Computed values

Experimentally, Ba4Ru3O10 (Cmce) has a Debye temperature of 317 K (polycrystal, calorimetric, heat capacity). Ba4Ru3O10 (space group Cmce) was studied in DFT (r2SCAN), where its highest phonon frequency equals 749 cm-1, its highest longitudinal phonon frequency at gamma equals 749 cm-1, its mean phonon frequency equals 291 cm-1, its Debye temperature of the mean phonon frequency equals 558 K, its widest phonon gap equals 27 cm-1 and its zero point energy equals 54.1 meV/atom.

Within DFT (r2SCAN), RhLuO$_{3}$ perovskite is found to have a highest phonon frequency of 670 cm-1, a highest longitudinal phonon frequency at gamma of 670 cm-1, a mean phonon frequency of 347 cm-1, a Debye temperature of the mean phonon frequency of 665 K, a widest phonon gap of 7 cm-1 and a zero point energy of 64.5 meV/atom.

Na$_{2}$KP$_{3}$O$_{9}$ (space group P$\bar{1}$) was studied in DFT (r2SCAN), where its highest phonon frequency equals 1355 cm-1, its highest longitudinal phonon frequency at gamma equals 1351 cm-1, its mean phonon frequency equals 467 cm-1, its Debye temperature of the mean phonon frequency equals 895 K, its widest phonon gap equals 115 cm-1 and its zero point energy equals 86.8 meV/atom.

Within r2SCAN+rVV10, Sr$_{8}$N$_{4}$S (space group F$\bar{4}$3m) is found to have a highest phonon frequency of 427 cm-1, a mean phonon frequency of 183 cm-1, a Debye temperature of the mean phonon frequency of 351 K, a widest phonon gap of 7 cm-1, a zero point energy of 34.0 meV/atom and an isochoric specific heat at 298 K of 0.379 J/(g K).

MgRuIrO$_{6}$ (magnesium ruthenium iridium oxide) (space group P$\bar{3}$1c) was studied in DFT (r2SCAN) (remark: may be too low, without LO-TO splitting), where its highest phonon frequency equals 690 cm-1.

Within r2SCAN+rVV10, Mg3ZnTe4 (space group P-43m) is found to have a highest phonon frequency of 296 cm-1, a highest longitudinal phonon frequency at gamma of 296 cm-1, a mean phonon frequency of 152 cm-1, a Debye temperature of the mean phonon frequency of 292 K, a widest phonon gap of 65 cm-1 and a zero point energy of 28.3 meV/atom.

Within r2SCAN+U, PdCoTeO$_{6}$ (space group P$\bar{3}$1c) is found to have a highest phonon frequency of 691 cm-1, a mean phonon frequency of 399 cm-1, a Debye temperature of the mean phonon frequency of 766 K, a widest phonon gap of 121 cm-1, a zero point energy of 74.2 meV/atom and an isochoric specific heat at 298 K of 0.417 J/(g K).

Within DFT (r2SCAN), Ca$_{2}$BiTaO$_{6}$ (calcium bismuth tantalum oxide) (space group Cmc2$_{1}$) is found to have a highest phonon frequency of 866 cm-1, a highest longitudinal phonon frequency at gamma of 866 cm-1, a mean phonon frequency of 314 cm-1, a Debye temperature of the mean phonon frequency of 603 K, a widest phonon gap of 145 cm-1 and a zero point energy of 58.4 meV/atom.